First-principles data

| formula | symmetry | system | theory | remark | result | measured |
|---|---|---|---|---|---|---|
| LiAgCrO4 | I-4 | on the lattice of LiAgMoO4 | MACE-MPA-0 (machine-learned potential) | - | bulk modulus B0 22 GPa | - |
| Sr2IrNi | #160 | - | r2SCAN | - | density of states within about 0.2 eV of the Fermi energy 1.264 states/eV per atom; average electron speed at the Fermi level 2.282 10⁵ m/s | - |
| Heusler Co2FeSi | - | - | r2SCAN | - | density of states within about 0.2 eV of the Fermi energy 0.149 states/eV per atom; spin polarization P close to the Fermi level 81.11 %; largest local magnetic moment (spin contribution) 3.186 μB | ordered moment = 2.6 μB (L2_1 full Heusler, for Fe, 300 K, XMCD at L2) |
| B5N3As2 | #8 | - | r2SCAN | - | volume per atom 9 A^3/atom | - |
| La2YIn3S6 | #12 | - | r2SCAN | - | CBM effective mass 0.84 mₑ | - |
| Rh2AgGe | #221 | - | SevenNet-l3i5 (machine-learned potential) | - | volume per atom 15 A^3/atom | - |
| VMoPtNi | #47 | - | r2SCAN | - | density of states within about 0.2 eV of the Fermi energy 0.872 states/eV per atom; average electron speed at the Fermi level 3.223 10⁵ m/s | - |
| MnRhPtNi | #47 | - | SevenNet-0 (machine-learned potential) | - | volume per atom 13 A^3/atom | - |
| NbAg2 | #191 | - | HSE06 | doubtful | elastic stiffness c33 375.0 GPa | - |
| TaNbAu8Ag2 | #123 | +1.5% uniaxial strain along [001] | PBEsol | - | volume per atom 17 A^3/atom | - |
| ZrTe2 (zirconium ditelluride) | #186 | +3.6% uniaxial strain along [11-20] | r2SCAN+D3(BJ) | - | theoretical electronic band gap 0.0 eV | - |
| CrRh | R-3m | - | WC | not the ground state; doubtful | density of states within about 0.2 eV of the Fermi energy 1.213 states/eV per atom; average electron speed at the Fermi level 4.068 10⁵ m/s | - |
| Na2I3Br | #12 | - | PBEsol | - | ρ 3.627 g cm⁻³; average nearest-neighbor distance 2.950 Å; unit-cell edge length a 8.373 Å; unit-cell parameter b 4.628 Å; unit-cell edge length c 12.61 Å; mean distance between the sodium site and the 6 closest atoms 3.204 Å | - |
| HfTiNbSn | #99 | +0.8% biaxial strain in the (001) plane | PBEsol+SOC | - | density of states within about 0.2 eV of the Fermi energy 0.723 states/eV per atom; average electron speed at the Fermi level 3.518 10⁵ m/s; E_strain 1.474 meV/atom; half-trace of the in-plane stress tensor (compression negative) 1.560 GPa | - |
| LiHf3O6 | #8 | - | MS-B86bl | - | density of states within about 0.2 eV of the Fermi energy 0.302 states/eV per atom | - |
| orthorhombic mercuric oxide | - | -2.4% uniaxial strain along [010] | optB88-vdW | - | CBM effective mass 1.33 mₑ | - |
| alpha-tin selenide | - | - | MS2 | - | CBM effective mass 0.20 mₑ | - |
| ErTi2Ga4 | #139 | +1.5% biaxial strain in the (001) plane, other dimensions held | PBEsol | - | magnetic moment 0.4 Bohr magnetons per atom | unstrained ErTi2Ga4 (I4/mmm): saturation moment per atom = 1.286 μB (magnetisation) |
| Cs2HAuCl6 | #139 | - | PBEsol | doubtful | hole effective mass mh* harmonically averaged over directions 1.873 mₑ | - |
| V2Ti4C3N3 | #156 | - | r2SCAN | - | elastic stiffness c33 670.7 GPa; elastic stiffness c44 68.01 GPa; Voigt-Reuss-Hill Poisson ratio ν_VRH 0.290; polycrystalline longitudinal sound velocity 9.096 km/s; shear sound speed (polycrystalline) 4.949 km/s; θD from elastic constants 769.4 K | - |
| Pb2HfTiO6 | #123 | - | PBEsol | - | onset energy of strong light absorption (abs. coeff. 10/μm) 3.012 eV; reflectance R at λ = 589 nm 26.10 %; 589 nm refractive index 3.089; extinction coefficient k at 589 nm 0.005; 193 nm refractive index 2.381; extinction coefficient k at 193 nm 1.897 | - |
| rocksalt indium phosphide | - | - | r2SCAN-L | - | density of states within about 0.2 eV of the Fermi energy 0.544 states/eV per atom; average electron speed at the Fermi level 6.511 10⁵ m/s | - |
| CdPb4Se5 | #139 | - | MACE-MPA-0 (machine-learned potential) | - | volume per atom 29 A^3/atom | - |
| Fe2CoMn3 | #10 | - | optPBE-vdW | not the ground state; doubtful | density of states within about 0.2 eV of the Fermi energy 1.576 states/eV per atom | - |